DFT results

## R-Nb2O5 (C2/m), -1% uniaxial strain along [010]
MACE-MPA-0+D3(BJ) (machine-learned potential) results
cell volume per atom: 14.4 Å³ per atom
experiment: unstrained Nb2O5 (C2/m): volume 14.64 Å³/atom (diffraction)

## VAu (P4/nmm)
TM results
cell volume per atom: 15.2 Å³ per atom